| formula | space group | system | functional | remark | highest zone-center phonon [cm-1] | observed |
|---|---|---|---|---|---|---|
| InGaSeTe | R3m | - | DFT (LDA) | without LO-TO splitting | 258 | - |
| tetragonal W2MoO9 | P4/mmm | - | MACE-MPA-0 (machine-learned potential) | without LO-TO splitting | 818 | - |
| tetragonal ordered PbS0.5Se0.5 | P4/nmm | under +1.5% shear between [100] and [001] | rVV10 | without LO-TO splitting | 177 | - |
| CaF2 | Fm-3m | - | DFT-r2SCAN | without LO-TO splitting | 331 | highest zone-centre phonon = 323 cm⁻¹ (fluorite, single crystal, 300 K, Raman spectroscopy) |
| orthorhombic As | - | at 0.5 GPa | DFT (LDA) | without LO-TO splitting | 253 | As (orthorhombic black-phosphorus type, Cmce) at ambient pressure: highest zone-centre phonon = 257.9 cm⁻¹ (polarised Raman spectroscopy) |
| monoclinic ordered Ge0.75Sn0.25 | P2/m | - | GFN1-xTB (tight binding) | without LO-TO splitting | 270 | - |
| tetragonal YOCl | - | +3% (001) biaxial strain | DFT-PBEsol | without LO-TO splitting | 484 | - |
| hcp Ir | P63/mmc | at 5 GPa | DFT (LDA) | without LO-TO splitting | 217 | - |
| half-Heusler TiCoSb | F-43m | +2.4% uniaxial strain along [110], other dimensions held | DFT-r2SCAN | without LO-TO splitting | 253 | unstrained TiCoSb (half-Heusler, F-43m): highest zone-centre phonon = 264 cm⁻¹ (300 K, Raman spectroscopy) |
| tetragonal BaZrPb6 | P4/mmm | - | PET-OMat-S (machine-learned potential) | without LO-TO splitting | 104 | - |
| B20 RuSi | - | - | PET-MAD-S 1.6 (machine-learned potential) | without LO-TO splitting | 404 | - |
| O3-NaVS2 | - | - | DFT-PBEsol | not the ground state; without LO-TO splitting | 313 | - |
| Zr10AlGaSi6 | P-31m | - | PET-MAD-S 1.6 (machine-learned potential) | without LO-TO splitting | 372 | - |
| graphite (C) | P63/mmc | - | DFT (LDA) | without LO-TO splitting | 1583 | highest zone-centre phonon = 1588 cm⁻¹ (hexagonal graphite, 298 K, E1u mode, infrared-active, infrared reflectance) |
| tetragonal SnO | - | +1.5% (001) biaxial strain | DFT (LDA) | without LO-TO splitting | 445 | - |
| orthorhombic YNbO4 | Cmmm | at 3 GPa | DFT-PBEsol | without LO-TO splitting | 801 | YNbO4 (M fergusonite (monoclinic), C2/c) at ambient pressure: highest zone-centre phonon = 815 cm⁻¹ (powder, Raman-active modes only, Raman spectroscopy) |
| tetragonal La2TiGaO6 | P4/mmm | - | PET-OMat-S (machine-learned potential) | without LO-TO splitting | 652 | - |
| cubic MgSc2N2F2 | F-43m | - | SevenNet-0 (machine-learned potential) | without LO-TO splitting | 730 | - |
| rock-salt VH | - | - | DFT-r2SCAN | without LO-TO splitting | 1059 | - |
| cubic KLaHfScO6 | F-43m | - | MACE-MPA-0 (machine-learned potential) | without LO-TO splitting | 780 | - |
| orthorhombic Hf2ZrS6 | Immm | - | MACE-MPA-0 (machine-learned potential) | without LO-TO splitting | 267 | - |
| wurtzite GaN | - | - | PET-OMat-S (machine-learned potential) | without LO-TO splitting | 670 | highest zone-centre phonon = 692 cm⁻¹ (300 K, inelastic x-ray scattering) |
| tetragonal InBP2 | P-4m2 | +1% (001) biaxial strain | PBE+D4 | without LO-TO splitting | 635 | - |
| tetragonal Mg3STe2 | I-4m2 | - | MACE-MPA-0 (machine-learned potential) | without LO-TO splitting | 294 | - |
| trigonal PbSi2CGe2 | P3m1 | - | PET-MAD-S 1.6 (machine-learned potential) | without LO-TO splitting | 768 | - |
| rhombohedral BiSbSe3 | R3m | - | MACE-MPA-0+D3(BJ) (machine-learned potential) | without LO-TO splitting | 202 | - |
| trigonal ordered In0.75Ga0.25Se0.5S0.5 | P3m1 | - | MACE-MPA-0+D3(BJ) (machine-learned potential) | without LO-TO splitting | 283 | - |
| monoclinic Ta3WO8 | P2/m | - | SevenNet-l3i5 (machine-learned potential) | doubtful: it relaxed to a cell whose proportions differ from the given one's by over 8%; without LO-TO splitting | 805 | - |
| fcc YH2 | - | - | PET-MAD-S 1.6 (machine-learned potential) | without LO-TO splitting | 1036 | - |
| tetragonal PbSnO3 | P4mm | keeping the PbTiO3 lattice | DFT-PBEsol | without LO-TO splitting | 814 | - |
| Zr3GeO8 | P4/mmm | - | rigid-ion Morse (force field) | without LO-TO splitting | 935 | - |
| L12 PtCu3 | - | - | PW91 | without LO-TO splitting | 228 | - |